DFT results

PBEsol gives the MgCdSSe (100) surface (Pmn2₁) (d_slab = 8.3 Å) a calculated band gap of 2.27 eV.
PBEsol predicts that the Zr₂VN₃ (010) surface (Immm) (d_slab = 6.7 Å) has a calculated band gap of 0.00 eV.
PBEsol+D3 gives Cd₂ZnSe₃ (P3m1) a calculated band gap of 0.48 eV. Experimentally, Cd2ZnSe3 (alloy, P63mc) has a band gap of 1.99 eV (295 K, photoluminescence).
HSE06+D3 predicts that an isolated sheet of ZrS₂I₂ (C2/m) (layer count 2) has a calculated band gap of 2.33 eV.
r2SCAN predicts that AgAl₄ (I4/mmm) has a calculated band gap of 0.00 eV.
HSE03 gives Se₃S (P1) a calculated band gap of 1.66 eV.
HISS gives the Co₃Pt₄Ni (100) surface (I4/mmm) (d_slab = 3.8 Å) a calculated band gap of 0.00 eV.
HSE06 gives the Mo₂CSi (112̄0) surface (P6̄m2) (d_slab = 8.9 Å) a calculated band gap of 0.00 eV.
PBEsol+DMFT gives H₂MnOCl₂ (Pnma) a calculated band gap of 5.24 eV.
HSE06 gives the NaCuF₃ (100) surface (Pnma) (d_slab = 8.3 Å) a calculated band gap of 4.22 eV.
HSE06 gives the Ag₂PdO₂ (110) surface (C2/m) (d_slab = 11.3 Å) a calculated band gap of 1.18 eV.
r2SCAN predicts that the V₃Ga₂ (100) surface (P4/mbm) (d_slab = 13.0 Å) has a calculated band gap of 0.00 eV.
HLE16 gives the ordered AlAs₀.₅Sb₀.₅ (010) surface (Pmc2₁) (d_slab = 7.2 Å) a calculated band gap of 1.30 eV.
PBEsol predicts that the KBS₂ (101̄1) surface (R3̄c) (d_slab = 10.7 Å) has a calculated band gap of 2.37 eV.
HSEsol gives a thin (112̄0)-oriented layer of ordered Hf₀.₇₅Ti₀.₂₅P (approx. thickness 7 Å, As instead of the outermost P) a calculated band gap of 0.00 eV.
BEEF-vdW predicts that Cu₇GaSi₂ (I4/mmm) has a calculated band gap of 0.00 eV.
r2SCAN predicts that Y4Ga2O (P21/m) has a calculated band gap of 0.00 eV.
HISS gives the Si (001) surface (C2/m) (H-passivated thin film, t = 12.5 Å) a calculated band gap of 1.54 eV. Experimentally, bulk Si (phase not stated) has a band gap of 1.12 eV (298 K, indirect, bulk).
HISS predicts that Ra2AsI (R-3m) has a calculated band gap of 2.08 eV.
SOGGA predicts that the VO₂ (100) surface (I4/m) (d_slab = 5.0 Å) has a calculated band gap of 0.00 eV. In experiments on bulk VO2 (phase not stated), the band gap is 0.6 eV (insulating phase).
TASK gives tetragonal NaAlH₄ a calculated band gap of 6.78 eV.
HSE06 gives the B-Ta₂O₅ (001) surface (d_slab = 8.1 Å) a calculated band gap of 4.52 eV. In experiments on bulk Ta2O5 (phase not stated), the band gap is 3.9 eV.
v2-sregTM predicts that a thin (001)-oriented layer of ZrNb₂Mo₂ (~9 Å thick, indexed on the ordered crystal's axes, outermost Mo replaced by W) has a calculated band gap of 0.00 eV.
r2SCAN+rVV10 gives the Li₂SnO₃ (100) surface (Cmc2₁) (d_slab = 5.0 Å) a calculated band gap of 3.02 eV.